First-principles data

Q: What does r2SCAN+SOC give for CaPtGeSi2 (100) (I4mm, No. 107) (10.7 Å thick)?
A: The work function is 4.10 eV.

Task: estimate the HSEsol result for Hf substituting for Sc (3-fold site) in Sc3C2Sb (P63/mmc) (1 in 18) (remark: doubtful: the cells may differ in a second way, such as a distortion that only some of them made, so their differences needn't come from the stated change).
Answer: density of states within about 0.4 eV of the Fermi level 0.236 states/eV per atom

Task: estimate the r²SCAN result for C14 Mg2Lu (P63/mmc, No. 194).
Answer: lattice constant a 5.947 Å, lattice constant c 9.685 Å, density 5.006 g/cm³, mean distance to the nearest neighbour 3.101 Å and shortest distance between two atoms 2.896 Å
When Mg2Lu (P63/mmc) is measured, a = 5.96, c = 9.71 Å (MgZn2 type).

Q: What does GGA-PBEsol give for wurtzite BP?
A: The volume is 11.5 Å³/atom.
When BP (F-43m) is measured, the volume is 11.68 Å³/atom (diffraction).

Task: estimate the SevenNet-0 (machine-learned potential) result for intermetallic Ir6Zn3Al2Ga (Cmmm, No. 65).
Answer: bulk modulus 233 GPa

Q: What does r²SCAN give for intermetallic Co2Pt3Ni4 (001) (C2/m, No. 12) (11.1 Å thick)?
A: The work function is 4.89 eV.

Task: estimate the DFT-LDA result for a Se atom occupying a P lattice site (Se_P) in Ti4N2PSb (P-6m2, No. 187) (site fraction 1/4).
Answer: density of states within about 0.4 eV of the Fermi level 0.533 states/eV per atom

Task: estimate the r²SCAN result for a Cr atom occupying a vanadium lattice site (Cr_V) (site 1 of 4) in ordered Zr0.25Ti0.75V2 (P3m1, No. 156) (site fraction 1/24).
Answer: lattice constant a 5.131 Å, lattice constant c 7.940 Å, mean distance from the doped site to its 6 nearest neighbours 2.418 Å and change in volume per atom -0.325 %

Q: What does HSE give for an In atom occupying a Zn lattice site (In_Zn) (site 5 of 5) in Mg2Zn5S6Se (R3m, No. 160) (site fraction 1/15) (remark: doubtful: it includes the strain energy of another functional's geometry)?
A: The substitution energy is 1.98 eV.

Task: estimate the GGA-PBEsol result for a neutral Co vacancy (site 2 of 3) in CrCo7 (P-6m2) (24-atom cell, Co-rich) (remark: doubtful).
Answer: defect formation energy 2.17 eV

Q: What does HSE06+D3 give for a two-dimensional (2D) nanosheet of calcium bismuth sulfide CaBi2S4 (R-3m, No. 166) (number of layers: 1)?
A: The cleavage energy is 0.22 J/m2.

Task: estimate the GGA-PBEsol result for intermetallic MgLa2Y (100) (I-4m2, No. 119) (7.4 Å thick).
Answer: work function 3.08 eV

Task: estimate the r²SCAN result for ordered InP0.2As0.8 (001) (I4/mmm, No. 139) (14.0 Å thick).
Answer: surface energy 0.39 J/m2

Task: estimate the r²SCAN result for the sodium lithium chromium oxide NaLi2CrO4 (I-42m, No. 121).
Answer: lattice constant a 4.937 Å and lattice constant c 7.356 Å

Task: estimate the HISS result for Hf2TaSe3Te3 (Cm, No. 8).
Answer: density of states within about 0.2 eV of the Fermi level 0.272 states/eV per atom

Q: What does HSE give for the (10-11) surface of RuPt2Al4 (R-3m) (10.8 Å film)?
A: The density of states within about 0.2 eV of the Fermi level is 0.314 states/eV per atom.

Task: estimate the r²SCAN result for the (10-10) surface of Cs2LiCrBr6 (P-3m1) (6.4 Å film).
Answer: mean distance to the nearest neighbour 2.758 Å, distance between the film's outermost nuclei 4.021 Å and shortest distance between two atoms 2.518 Å

Q: What does GGA-PBEsol give for the (001) surface of MgZnO2 (I41/amd) (4.3 Å film)?
A: The ionization energy is 4.60 eV.

Task: estimate the N12 result for the (001) surface of aluminum vanadium oxide Al2VO5 (Cmcm, No. 63) (9.6 Å thick).
Answer: net moment 0.12 μB/atom

Q: What does r2SCAN+D3(BJ)-ATM give for the (010) surface of Ta2NbAsP2 (Amm2) (10.0 Å film)?
A: The surface energy is 2.94 J/m2.

Q: What does r²SCAN give for the barium iron rhodium phosphide BaFeRhP2 (I-4m2, No. 119)?
A: The volume is 18.9 Å³/atom.

Q: What does r²SCAN give for intermetallic Cu3Sn (I4/mmm, No. 139)?
A: The density of states within about 0.4 eV of the Fermi level is 0.253 states/eV per atom.

Q: What does r²SCAN give for a Zn atom occupying a Co lattice site (Zn_Co) in calcium scandium cobalt oxide Ca3ScCoO6 (R-3c, No. 167) (site fraction 1/4)?
A: The net spin moment of the cell is 1 μB and the largest spin moment on one atom is 0.275 μB.

Task: estimate the GGA-PBEsol result for a neutral Se-on-Sn antisite in a sheet of Hf2SnSe6 (36-atom cell).
Answer: electron affinity 5.35 eV